DFT results

TaNb2Mo2Rh (space group No. 107) by HSE06 => volume per atom 16.3 Å³/atom
Ti2Mn3Fe (space group R-3m) by SevenNet-0 (machine-learned potential) => volume per atom 12.6 Å³/atom
V4C (space group No. 141) by PET-OMat-S (machine-learned potential) => C44 81.57 GPa, Poisson's ratio from the Hill-averaged bulk and shear moduli 0.336, speed of sound (longitudinal, polycrystalline) 7.351 km s⁻¹, aggregate shear-wave velocity VS 3.652 km s⁻¹, Debye temperature from elastic wave velocities 534.1 K
ZnTe, -1.2% uniaxial strain along [110] by r2SCAN => strain energy 0.950 meV per atom, uniaxial stress (tension positive) -0.845 GPa
Cd4HgS3Te2 (space group No. 160) by HISS => theoretical minimum direct band gap 0.650 eV, harmonic mean of the directional hole effective masses 0.302 m_e
SrCoO6Br (space group No. 149), +1% uniaxial strain along [0001], other dimensions held by PBEsol => theoretical minimum direct band gap 0.880 eV
GaAl4P2As3 (space group No. 119) by HSE06 => theoretical minimum direct band gap 2.284 eV
Sc3SnTe2 (space group No. 71) by N12 => near-Fermi-level density of states (DOS, window half-width ≈ 0.2 eV) 0.423 states/eV per atom
Mg2AgZn2Hg (space group No. 12), +2.25% biaxial strain in the (001) plane, other dimensions held by r2SCAN (remark: doubtful) => strain energy 9.974 meV per atom
ZrTaAu (space group No. 129) by PBEsol => near-Fermi-level density of states (DOS, window half-width ≈ 0.4 eV) 0.810 states/eV per atom, frequency of the highest optical mode at Γ in the computed cell 201.1 cm-1
ZrNbVN3 (space group No. 8) by PET-OMAD-S (machine-learned potential) => bulk modulus B 274 GPa
Y3Te2Se (space group No. 164) by AM05 => volume per atom 26.4 Å³/atom
Mg3La3Sc3Cd2In (space group No. 44) by r2SCAN => near-Fermi-level density of states (DOS, window half-width ≈ 0.4 eV) 0.908 states/eV per atom, frequency of the highest optical mode at Γ in the computed cell 219.7 cm-1, excess enthalpy over a mechanical mixture of F-43m MgLaScIn and F-43m MgLaScCd -1.974 meV per atom
CsK4CuO2S (space group No. 123) by HISS+SOC => theoretical minimum direct band gap 3.241 eV, harmonic mean of the directional hole effective masses 3.423 m_e, arithmetic mean of the Voigt and Reuss shear moduli 11.89 GPa, Young's modulus E in the Hill approximation 31.22 GPa, C11 48.66 GPa, C12 11.99 GPa
Ni3PdC (space group Pm-3m) by HSE06 (remark: without LO-TO splitting) => ω_max(Γ) 333 cm-1
SnMn2S6 (space group No. 164) by r2SCAN+rVV10 (remark: doubtful: the gap is so narrow that the bands may be inverted) => harmonic mean of the directional hole effective masses 1.065 m_e
Lu2InSn3O6 (space group C2/m) by PBEsol => lowest Γ-point phonon frequency excluding acoustic modes (imaginary reported as negative) 47.19 cm-1
AlHfZn (space group No. 107), on the lattice of MgHfZn by r2SCAN => average nearest-neighbor distance 2.902 Å, average Al-site bond length (12 nearest neighbors) 2.977 Å
NaPd2 (space group No. 227) by r2SCAN => theoretical band gap 0.00 eV
HfZrPtTe5S (space group No. 8) by HSE06 (remark: doubtful: it includes the strain energy of another functional's geometry) => excess enthalpy over a mechanical mixture of Cm HfZrPtS6 and Cm HfZrPtTe6 39.30 meV per atom
TaOs2In (space group No. 225) by r2SCAN => lowest Γ-point phonon frequency excluding acoustic modes (imaginary reported as negative) 135.5 cm-1
Hf2ZrTi3N6 (space group No. 12) by PET-OMat-S (machine-learned potential) (remark: without LO-TO splitting) => ω_max(Γ) 550 cm-1
RuSn2 (space group No. 140) by BEEF-vdW => volume per atom 20.3 Å³/atom; vs observed: volume = 19.37 Å³/atom (diffraction)
MgGeN2 (space group No. 160), +0.5% uniaxial strain along [0001] by PBEsol => theoretical band gap 0.21 eV; vs observed: MgGeN2 (Pna21): band gap = 4.28 eV (film, optical transmittance)